Calculated properties

Crystal & Symmetry & System & Functional & Remark & Result & lab value \\
\hline
RbMg2AsSe & I-4m2 & -1.5% biaxial strain in the (001) plane & PBEsol & - & V/N 31.1 Å3/atom & - \\
monoclinic Ga₂AlBN₄ & Pm & -1% isotropic strain within the (001) plane & PBEsol & - & V/N 9.5 Å3/atom & - \\
pyrochlore Y₂Mn₂O₇ & - & +1.5% isotropic strain within the (001) plane & SevenNet-l3i5 (machine-learned potential) & - & V/N 11.8 Å3/atom & unstrained Y2Mn2O7 (Fd-3m): volume = 11.06 Å³/atom (298 K, diffraction) \\
chalcopyrite ZnGeP₂ & I4̄2d & - & revPBE+D3(BJ) & - & C13 63.98 GPa; C33 131.2 GPa; C44 69.10 GPa; Poisson's ratio (Hill) 0.247; longitudinal sound velocity vl (polycrystalline) 6.078 km s⁻¹; transverse acoustic velocity vT in polycrystalline form 3.522 km s⁻¹ & - \\
hexagonal AcBr₃ & P6₃/m & - & PBEsol & - & conduction-band effective mass 0.76 m_e & - \\
tetragonal PrLuAgZn & P4mm & lattice parameters set to PrScAgZn values & PBEsol & doubtful & net spin moment 0.63 μB per atom & - \\
monoclinic CdSO₃ & P2₁/m & - & HSE06@PBE & - & calculated direct gap Eg,dir 4.950 eV & - \\
hexagonal Ta₂V₃C₅ & P6̄m2 & - & SevenNet-l3i5 (machine-learned potential) & - & B0 270 GPa & - \\
ScSbSe2Te & - & sheet & WC & - & lowest q = 0 optical phonon frequency ν_opt (minus sign if imaginary) 55.52 cm^-1 & - \\
monoclinic PbGeBr₄ & C2/m & lattice parameters set to PbGeCl₄ values & PBE & - & calculated direct gap Eg,dir 2.530 eV & - \\
cubic ZrCu₂Al & Fm3̄m & lattice parameters set to ZrCu₂Cd values & PBEsol & - & electronic density of states near the Fermi level (within about 0.2 eV) 0.349 states/eV per atom; average Fermi velocity 6.707 10⁵ m/s & - \\
hexagonal Li₂Cr₃TeO₈ & P6₃mc & - & PBE+U & - & cell parameter a 6.003 angstrom; c lattice constant 9.748 angstrom & - \\